Simulation summary

Formula	Symmetry	Case	expt.	Functional	Remark	Result
CsCuVF₆	C2/c, no. 15	-	-	PBE+U	-	volume 17 Å³/atom
1T-iridium ditelluride	-	+2.25% strain applied along the [11-20] axis	-	LDA (VWN)	-	density of states within about 0.2 eV of the Fermi level 0.573 states/eV per atom; mean Fermi velocity 5.933 10⁵ m/s
Ga₂S₂Te	I4₁md, no. 109	-	-	PBEsol	-	calculated band gap 2.0 eV
BaPbSn₂O₆	P4/mmm, no. 123	-	-	PBEsol	doubtful	density 8.196 g/cm³; mean distance to the nearest neighbour 2.211 Å; lattice constant c 8.184 Å; mean distance from the Sn site to its 6 nearest neighbours 2.048 Å
KSrNbTaO₆	F-43m, no. 216	fixed KSrNbBiO₆ cell	-	r2SCAN	-	density of states within about 0.2 eV of the Fermi level 0.212 states/eV per atom
PdNi9Al2	P4/mmm	-	-	LDA	-	density of states within about 0.4 eV of the Fermi level 1.184 states/eV per atom; spin polarisation near the Fermi level -27.22 %; largest spin moment on one atom 0.451 μB
2H-WSe2	P63/mmc	+3% shear strain between [1-100] and [0001]	-	LDA	doubtful	electron effective mass 0.44 m_e
ordered Si₀.₅Ge₀.₅	P3m1, no. 156	+1.6% biaxial strain parallel to (0001), zero out-of-plane strain	Si0.5Ge0.5 (diamond-type random alloy, Fd-3m): highest zone-centre phonon = 490 cm⁻¹ (film, 300 K, Raman scattering)	PBEsol	without LO-TO splitting	highest zone-center phonon 461 cm-1